Simulation summary

V4NbTi (space group F-43m, #216); SevenNet-0 (machine-learned potential) (remark: without LO-TO splitting); ω_max(Γ): 167 1/cm
VIr5 (space group P4/mmm); DFT (LDA); calculated band gap: 0.0 eV
Cd3Mg2S3Se2 (space group R3m, #160); PET-MAD-S 1.6+D3(BJ) (machine-learned potential); formation energy per atom: -1.1 eV atom⁻¹
FeGe2 (space group I4/mcm), -2.4% uniaxial strain along [001], other dimensions held; DFT-r2SCAN; density of electronic states g(E) within roughly 0.2 eV on either side of the Fermi level: 0.386 states/eV per atom; spin polarization near the Fermi level: -3.95 %; largest atomic spin magnetic moment: 1.893 Bohr magnetons; energy difference ΔE with respect to the unstrained lattice: 6.957 meV atom⁻¹; σ (uniaxial, tension positive): -6.954 GPa; vs experiment: unstrained FeGe2 (I4/mcm): ordered moment 1.2 μB (for Fe)
NiLaO2 (space group P4/mmm, #123), -2.4% biaxial strain in the (001) plane, other dimensions held; DFT-PBEsol; magnetization M: 0.0 μB/atom
AlGaInBSb4 (space group I-4, #82); DFT-HSE06; calculated band gap: 1.0 eV
Sr2BeN2 (space group I4/mmm); r²SCAN+D4; static εr: 16
SiSn (space group Pmma, #51); TPSS; volume per atom: 27 Å3/atom
NiCdC2O6 (space group R-3, #148); vdW-DF-cx; magnetization M: 0.2 μB/atom
In4Ba3O9 (space group R32, #155); MGGAC (remark: doubtful); mh* (harmonic average over directions): 1.602 m_e
Ga2Al2SiO8 (space group C2/m, #12); MACE-MPA-0 (machine-learned potential); formation energy per atom: -2.6 eV atom⁻¹
K2Cs2SSe (space group R3m, #160); RS-DDH; calculated band gap: 3.8 eV
Cr2TiCN2 (space group P3m1, #156); PBEsol+DMFT; largest long-lived d-shell local moment in the paramagnetic state: 0.359 Bohr magnetons; largest instantaneous d-shell moment m_inst: 1.896 Bohr magnetons; quasiparticle mass renormalisation: 1.300
MgSc2Se4 (space group R3m, #160); DFT-PBEsol; formation energy per atom: -1.4 eV atom⁻¹
AlNb3C2 (space group P63/mmc, #194); PET-OMat-S (machine-learned potential); volume per atom: 14 Å3/atom
La2YLuPSbBi2 (space group Pm, #6); BEEF-vdW; formation energy per atom: -1.1 eV atom⁻¹